Simulation summary

crystal	symmetry	system	method	remark	result	experiment
HgGeSe2	-	sheet, two layers, turned 180°, Se over Se	r2SCAN	doubtful: the smearing may have much effect on the result	E$_{vac}$ − E$_{CBM}$ 5.7 eV	-
MoTe$_{2}$	-	two-dimensional crystal, two layers, parallel, Te over Te	LDA	-	calculated minimum vertical band gap 1.221 eV	-
trigonal ScAlB$_{2}$N$_{4}$	P3m1	2 + 2 superlattice	PBEsol	-	theoretical density 3.454 g/cm³; average nearest-neighbor distance 1.667 Å; lattice constant a 2.921 Å; c 19.46 Å; average distance between Al and its 4 nearest neighbours 1.838 Å; average distance between Sc and its 4 nearest neighbours 1.998 Å	-
Ti2TaNbCu2Ru2	Pmmm	1 + 1 superlattice	PBEsol	-	density of electronic states g(E) within roughly 0.4 eV on either side of the Fermi level 0.759 states/eV per atom	-
hexagonal Nb$_{3}$CN$_{2}$	P$\bar{6}$m2	-	PBEsol	-	lattice constant a 2.964 Å; c 8.540 Å; theoretical density 8.146 g/cm³; average nearest-neighbor distance 2.213 Å; average distance between Nb and its 6 nearest neighbours 2.226 Å	-
orthorhombic RbLaHfZrO$_{6}$	Amm2	2 + 2 superlattice	PBEsol	doubtful: it includes the strain energy of another functional's geometry	formation energy per atom -3.4 eV/atom	-
monoclinic Sn$_{2}$Ge$_{2}$SSe$_{3}$	Pm	2 + 2 superlattice	rev-vdW-DF2	-	average distance between Ge and its 3 nearest neighbours 2.592 Å; average distance between Sn and its 3 nearest neighbours 2.759 Å	-
orthorhombic Cu$_{2}$NiSn	Cmcm	-	SevenNet-0 (machine-learned potential)	-	average volume per atom 14 Å³/atom	Cu2NiSn (Fm-3m): volume 13.26 Å³/atom (diffraction)
Sr2SeSO6	Pm	1 + 1 superlattice	PBEsol	-	formation energy per atom -2.1 eV/atom	-
AlSb	-	-	GW (G0W0 from PBE)	-	calculated E$_{g}$ 1.7 eV	band gap 1.62 eV (300 K)
hexagonal MgCu$_{2}$Sn	P6$_{3}$/mmc	-	MACE-MPA-0 (machine-learned potential)	-	compression modulus 71 GPa	-
TiNiSi	F-43m	-	PBEsol	-	average volume per atom 14 Å³/atom	TiNiSi (Pnma): volume 13.19 Å³/atom (diffraction)
TaSTe	-	two-dimensional crystal, two layers, turned 180°, S over S	PBEsol	-	calculated E$_{g}$ 0.0 eV	-
LiLaCdAs2	Pmmm	-	PBEsol	-	average volume per atom 21 Å³/atom	-
orthorhombic BaSrO$_{4}$	Pmmn	2 + 2 superlattice	r2SCAN	-	average distance between Sr and its 10 nearest neighbours 2.630 Å	-
monoclinic ZrWSn$_{2}$Se$_{4}$S$_{4}$	C2/m	1 + 1 superlattice	PBEsol	doubtful: it includes the strain energy of another functional's geometry	formation energy per atom -0.6 eV/atom	-